rhombohedral Ti3Nb3Au2 in R32, rhombohedral by PET-OMat-S (machine-learned potential) (remark: without LO-TO splitting) => highest-frequency Γ mode without LO–TO splitting 295 1/cm
Be3Zn3S4Te2 in P3m1, -1.5% biaxial strain in the (0001) plane by r²SCAN => total energy per atom referenced to zero strain 4.800 meV per atom, average in-plane stress (tensile positive) -2.572 GPa
tetragonal Lu4CuIn3 in P4/mmm, tetragonal, (001) in-plane biaxial strain of +0.8% by r²SCAN => average in-plane stress (tensile positive) 0.738 GPa
trigonal Ti3Sn2S3Se7 in P3m1, trigonal by MS0 => calculated minimum direct energy gap 0.542 eV
orthorhombic YRu2BP in Cmcm, orthorhombic by AM05 => average volume per atom 14.7 A^3/atom
tetragonal AlAsS4 in I-4, tetragonal by RPA@r2SCAN (remark: doubtful: it includes the strain energy of another functional's geometry) => E_f -0.68 eV/atom
rhombohedral P in R-3m, rhombohedral, -1.2% axial strain in the [0001] direction by HSE06+D3 => mean transverse normal strain 0.245 %
AlAg3Cu4 in Pmm2, on the lattice of NiAg3Cu4 by r²SCAN => calculated energy gap 0.00 eV
trigonal Zr6Ge2N in P-31m, trigonal, (11-20) in-plane biaxial strain of -2% by PET-MAD-S 1.6 (machine-learned potential) => total energy per atom referenced to zero strain 11.18 meV per atom, average in-plane stress (tensile positive) -4.340 GPa
orthorhombic Mo2CuCo5 in Amm2, orthorhombic by MACE-MPA-0 (machine-learned potential) => Voigt–Reuss–Hill shear modulus 114.8 GPa, Hill Young's modulus E_H 295.5 GPa, polycrystalline Poisson's ratio ν (Hill average) 0.287, longitudinal sound speed in the polycrystalline material 6.292 km s⁻¹, polycrystalline shear wave velocity 3.437 km s⁻¹, Debye temperature from elastic constants 501.9 K
triclinic Ni2BC in P-1, triclinic by PBEsol => calculated energy gap 0.00 eV
cubic TiP in Fm-3m, cubic by MACE-MPA-0 (machine-learned potential) => average volume per atom 15.0 A^3/atom
cubic Ba2IrPtSe6 in Fm-3m, cubic, at 6 GPa by HSE06 => calculated energy gap 0.00 eV
Mn2MoN in R3m by r²SCAN (remark: doubtful) => average volume per atom 11.3 A^3/atom
cubic Nb3Au in Pm-3n, cubic, +1.5% axial strain in the [001] direction by r²SCAN => average volume per atom 17.9 A^3/atom; vs measured: unstrained Nb3Au (Pm-3n): volume 17.73 Å³/atom (diffraction)
tetragonal AlB4N5 in I-4m2, tetragonal, (100) in-plane biaxial strain of -1% by RS-DDH => calculated energy gap 5.28 eV
Sr3Fe2O4I2 in I4/mmm by r2SCAN+rVV10 => E_f -2.24 eV/atom
Sn2Cr3Te8 in C2/m by MACE-MPA-0 (machine-learned potential) => E_f -0.21 eV/atom
cubic CuGe in P213, cubic by PBEsol => average volume per atom 14.5 A^3/atom
tetragonal Mn2Fe3Pt5 in P4/mmm, tetragonal by PBEsol (remark: not the ground state) => ρ_calc 15.13 g/cc, average nearest-neighbor distance ⟨d_NN⟩ 2.660 angstrom, cell parameter a 2.734 angstrom, c-axis length 18.40 angstrom, average nearest-neighbor distance at the 12-coordinate Pt site 2.691 angstrom
epsilon-TeI4, (001) in-plane biaxial strain of -1.2% by HSE06+D3 (remark: doubtful: the step to a band edge, which was taken from another method's bands, may not hold here) => calculated minimum direct energy gap 2.507 eV
tetragonal Ti2NbCu12 in I4/m, tetragonal, at 10 GPa by r²SCAN => cell parameter a 5.620 angstrom, c-axis length 11.25 angstrom, ρ_calc 8.893 g/cc, average nearest-neighbor distance ⟨d_NN⟩ 2.473 angstrom, minimum first-shell distance around Cu 2.454 angstrom, longest center-to-vertex distance in the Cu coordination polyhedron 2.655 angstrom
NiAs-type ZrTe in P63/mmc by PBEsol => E_f -0.94 eV/atom
rhombohedral BaZrNi2Sb2 in R3m, rhombohedral, lattice parameters set to CaZrNi2Sb2 values by PBEsol => calculated minimum direct energy gap 0.633 eV
CClN in I4mm by HSE06+D3 => calculated minimum direct energy gap 7.242 eV, C11 4.78 GPa, C12 5.75 GPa, C13 0.96 GPa, C33 42.04 GPa, C44 -0.60 GPa
hexagonal CoIr3Ge2 in P-6m2, hexagonal by PBEsol => average volume per atom 13.6 A^3/atom
monoclinic AgCuAl4 in C2/m, monoclinic by PET-OMat-S (machine-learned potential) => compression modulus 85 GPa
Mn2Fe2Pt3 in Imm2 by PBEsol (remark: doubtful) => density of states N(E) averaged over approximately E_F ± 0.2 eV 1.006 states/eV per atom, spin polarization near E_F 9.56 %, maximum spin magnetic moment on a single atom 2.466 μB
LuScC3N6 in Cm by TASK => calculated minimum direct energy gap 3.298 eV
tetragonal RbMgAuTe2 in I-4m2, tetragonal by WC => CBM effective mass 0.11 m0
monoclinic Ag4Ge2S4TeSe in Cm, monoclinic, (001) in-plane biaxial strain of +1% by AM05 => hole conductivity effective mass (directional harmonic mean) 0.196 m0
rhombohedral InGa6Sb5As2 in R3m, rhombohedral, (0001) in-plane biaxial strain of +1.5% by r²SCAN => cell parameter a 4.357 angstrom, c-axis length 73.04 angstrom, ρ_calc 5.360 g/cc, average nearest-neighbor distance ⟨d_NN⟩ 2.598 angstrom, minimum first-shell distance around In 2.663 angstrom, longest center-to-vertex distance in the In coordination polyhedron 2.834 angstrom